Crystal, Symmetry, System, Method, Result, experiment
indium telluride In3Te, R-3m, -, r²SCAN+rVV10, net magnetic moment μ 0.00 μ_B/atom, -
nickel germanide Ni3Ge2, R-3m, -, "r²SCAN, from the elastic constants", longitudinal sound velocity v_l (polycrystalline average) 5.63 km s⁻¹; v_t (polycrystal) 3.00 km s⁻¹; elastic Debye temperature 424 K, -
titanium carbide Ti3C2, P-3m1, -, r²SCAN, modulus of rigidity 52 GPa; Young's modulus 141 GPa, -
SnW2O8, C2/c, -, r²SCAN+rVV10, net magnetic moment μ 0.00 μ_B/atom, -
rhodium tin arsenide Rh4Sn3As, Pm, -, r²SCAN, mean atomic volume 17.8 Å^3/atom, -
BaLa3Se4, R-3m, -, r²SCAN+rVV10, mass density 6.07 g/cm³; E_compound − E_competing phases 16 meV per atom; crystal binding energy relative to isolated atoms 5.49 eV/atom; electronic density of states at the Fermi level N(E_F) 0.51 per eV per atom, -
BaB2Se6, Cmce, -, r²SCAN, mean atomic volume 25.7 Å^3/atom, volume 24.85 Å³/atom (diffraction)
chromium gallium carbide (Cr2GaC), P63/mmc, -, "r²SCAN, from the Fermi surface", average plasma frequency ω_p 2.46 eV, -
Mg-Cu-In compound Mg4CuIn, I422, (310) face, r²SCAN, E_surf 0.74 J m⁻², -
Sr-Mg-Bi compound SrMgBi2, I4/mmm, (118) face, r²SCAN, WF 3.48 eV, -
titanium oxide Ti10O13, C2/m, (205) face, r²SCAN, WF 2.29 eV, -
Sc-Cu-Ga compound Sc2CuGa8, P4/mmm, (001) face, r²SCAN, E_surf 1.06 J m⁻², -
CaSiP2, I-42d, -, "an independent-particle absorption spectrum (r²SCAN, shifted to HSE06's gap)", calculated optical absorption edge minus bandgap 0.80 eV; refractive-index anisotropy at 589 nm 0.204; real part of the complex refractive index at 589 nm 3.24, -
indium gallium telluride InGaTe3, Cc, -, "a thermal average over PBEsol's bands (fitted to HSE06's, with spin-orbit coupling)", "electron conductivity effective mass (HSE06) 0.322 m_e; m*_h,cond (HSE06 bands) 0.361 m_e", -
magnesium tin phosphide MgSnP2, I-42d, "temperature: 300, grain: 20, mass of: Mg, mass: 112.4", "Boltzmann equation in r²SCAN+rVV10, with Mg's mass set to 112.4", "coherence fraction κ_C/(κ_P + κ_C) at 300 K from r2SCAN BTE calculations with one element's mass modified 0.53 %; four-phonon scattering fraction for heat-carrying modes at 300 K from the Boltzmann transport equation with r2SCAN and an altered atomic mass for one element 12.6 %; mean free path above which phonons carry half of the heat at 300 K (Boltzmann transport equation, r²SCAN, altered mass for one element) 373.0 nm; lattice thermal conductivity along the a axis at 300 K from the Boltzmann transport equation in r2SCAN with the atomic mass of one element changed 23.23 W/m·K; b-direction κ_ph at 300 K from the Peierls–Boltzmann equation at the r²SCAN level, with one element assigned a different atomic mass 23.23 W/m·K; lattice thermal conductivity along the c axis at 300 K (BTE, r2SCAN, one element's mass modified) 25.45 W/m·K", -
Sr-In-Bi compound SrIn2Bi2, P63/mmc, -, r²SCAN+rVV10, mass density 6.86 g/cm³; E_compound − E_competing phases -16 meV per atom; crystal binding energy relative to isolated atoms 2.93 eV/atom; electronic density of states at the Fermi level N(E_F) 0.03 per eV per atom, -